Calculated properties

r2SCAN gives Pd6PtAu2 (space group C2/m) a Pd 4d partial density of states at the Fermi level per eV per Pd atom of 1.21, a Pt 5d partial density of states at the Fermi level per eV per Pt atom of 1.55 and an Au 5d partial density of states at the Fermi level per eV per Au atom of 0.26.
r2SCAN+rVV10 gives C8H18N10S2 (space group P-1) a bulk modulus B of 17 GPa.
r2SCAN predicts that Ba6Ag16N (space group Im-3m) has an imaginary part of the interband dielectric function at 3 eV of 5.4 and an imaginary part of the interband dielectric function at 5 eV of 5.5.
r2SCAN+rVV10 predicts that CdZnSe2 (space group R3m) has a stiffness coefficient c11 of 88.5 GPa, a stiffness coefficient c12 of 43.2 GPa, a stiffness coefficient c13 of 40.9 GPa, a stiffness coefficient c33 of 106 GPa, a stiffness coefficient c44 of 17.0 GPa and a stiffness coefficient c14 of -7.6 GPa.
r2SCAN+U predicts that Ce2RbBr6 (space group C2/c) has an average Rb Bader charge of 0.88 e, an average Ce Bader charge of 1.81 e and an average Br Bader charge of -0.75 e.
r2SCAN predicts that Sn2ZnCuBa2 (space group P-6m2) has a CIELAB lightness L* of 70, a CIE a* of 15, a color parameter b* of 17 and a C* of 23.
r2SCAN gives Y3SiSe2 (space group Immm) a bulk modulus B of 76 GPa.
r2SCAN predicts that Sr4Mg3 (space group I4/mmm) has a formation energy per atom of -0.01 eV per atom.
r2SCAN+rVV10 predicts that La5As4S (space group I4/mmm) has a mean atomic volume of 28.6 Å³/atom.
r2SCAN predicts that AlRu6Ti5 (space group Immm) has a volume-normalised absorption cross-section of a small spherical particle in water over 400–700 nm of 6.5 μm²/μm³ and a volume-normalised absorption cross-section of a small spherical particle in water over 700–1350 nm of 1.8 μm²/μm³.
r2SCAN gives TiMnNa2Se4 (space group P2/m) a formation energy per atom of -1.24 eV per atom.
r2SCAN+rVV10 predicts that In2BiSe4 (space group P4/nnc) has a m_e* of 0.36 m_0.
r2SCAN+rVV10 gives ZnTe (zinc telluride) (space group P6422) an EFG tensor eigenvalue V_zz for Zn of 3.69 ×10²¹ V/m², a zinc electric field gradient (EFG) asymmetry parameter of 0.46, a magnitude of e²qQ/h at the Zn site of 10.9 MHz, a Zn NQR frequency ν_NQR (highest line) of 3.14 MHz, an EFG tensor eigenvalue V_zz for Te of -10.4 ×10²¹ V/m² and a tellurium electric field gradient (EFG) asymmetry parameter of 0.73.
r2SCAN+rVV10 gives Rb3Sr2CaCl9 (space group P-3m1) an ab-plane effective electron mass of 0.46 m_0 and an electron mass parallel to the c-axis of 0.45 m_0.
r2SCAN gives Pt5W (space group P-62m) an unscreened Drude plasma energy of 4.21 eV, a lowest principal unscreened plasma frequency of 3.50 eV, a localised surface plasmon Q factor (−ε_1/ε_2) for 633 nm light of 0.00, an α_s (opaque sample) of 34 %, a luminous transmittance of a 10 nm thick film of 13 % and a bandwidth of hyperbolic dispersion of 0.00 eV.
r2SCAN+rVV10 gives Ca5Sb3O (space group I4/mcm) an imaginary part of the interband dielectric function at 3 eV of 12 and an imaginary part of the interband dielectric function at 5 eV of 7.5.
r2SCAN+rVV10 gives CsCu2Sc3Te6 (space group C2/m) a ∂E_g/∂p of -96.5 meV/GPa, a calculated hydrostatic deformation potential of the gap (dE_g/dlnV) of 3.72 eV, a calculated logarithmic volume derivative of the minimum direct bandgap of 2.45 eV and a bulk modulus under hydrostatic loading of 38.6 GPa.
r2SCAN+U+rVV10 predicts that K3CaCr2Cl9 (space group P-3m1) has a formation energy per atom of -1.96 eV per atom.
r2SCAN gives ScCu2In (space group P63/mmc) a number of 5p electrons per indium atom in filled states of 2.8 and an occupied In 5p band center relative to the Fermi level of -2.81 eV.
r2SCAN predicts that Al5In (space group C2/m) has an imaginary part of the interband dielectric function at 0.5 eV of 222, an imaginary part of the interband dielectric function at 0.75 eV of 92, an imaginary part of the interband dielectric function at 1 eV of 46, an imaginary part of the interband dielectric function at 1.25 eV of 50, an imaginary part of the interband dielectric function at 1.5 eV of 47 and an imaginary part of the interband dielectric function at 2 eV of 20.
r2SCAN predicts that CuPtRuTa (space group F-43m) has a volume-normalised absorption cross-section of a small spherical particle in water over 400–700 nm of 9.2 μm²/μm³ and a volume-normalised absorption cross-section of a small spherical particle in water over 700–1350 nm of 3.5 μm²/μm³.
r2SCAN gives Fe9ZnSi2 (space group I4/mmm) a magnetisation μ_0M of 1.81 T and a spin polarisation P(E_F) of -35 %.
r2SCAN gives Nb3Te4 (space group C2/m) a mean atomic volume of 24.9 Å³/atom. When Nb3Te4 (P63/m) is measured, the volume is 25.69 Å³/atom (diffraction).
r2SCAN+rVV10 gives ScCu2YTe4 (space group P2/m) a shortest Cu–Te bond length of 2.57 Å, a shortest Sc–Te bond length of 2.96 Å and a shortest Y–Te bond length of 3.00 Å.
r2SCAN gives Sc3Zn2 (space group P4/mmm) a Sc 3d partial density of states at the Fermi level per eV per Sc atom of 1.06 and a Zn 3d partial density of states at the Fermi level per eV per Zn atom of 0.020.
r2SCAN+rVV10 predicts that CuCeFrS3 (space group Cmcm) has a mean atomic volume of 27.0 Å³/atom.
r2SCAN+U gives Mo3Zn2O8 (space group P63mc) an electron DOS mass m_de of 19 m_0, an effective density of states in the conduction band at 300 K of 2.1e+21 cm⁻³, a CB1–CB2 separation of 0.00 eV, a hole effective mass m_h* of 12 m_0, a valence-band density-of-states effective mass of 19 m_0 and an effective density of states in the valence band at 300 K of 2.1e+21 cm⁻³.
r2SCAN+rVV10 predicts that KFrTe5 (space group Cm) has a mean atomic volume of 40.3 Å³/atom.
r2SCAN predicts that Hf4AgZn (space group P4/mmm) has a number of 5d electrons per hafnium atom in filled states of 3.1, an occupied Hf 5d band center relative to the Fermi level of -1.83 eV, a number of 4d electrons per silver atom in filled states of 9.7, an occupied Ag 4d band center relative to the Fermi level of -5.53 eV, a number of 3d electrons per zinc atom in filled states of 9.9 and an occupied Zn 3d band center relative to the Fermi level of -7.47 eV.
r2SCAN+U predicts that CaFe2O4 (calcium ferrite) (space group Cmcm) has a stiffness coefficient c44 of 103 GPa, a stiffness coefficient c55 of 82.4 GPa and a stiffness coefficient c66 of 78.3 GPa.
r2SCAN predicts that CeRu2Si2 (space group I4/mmm) has a magnetization M of 0.19 μ_B/atom.
r2SCAN+rVV10 predicts that AuTlCl3 (space group C2/m) has an occupied Cl 3p band center relative to the valence band maximum of -2.63 eV.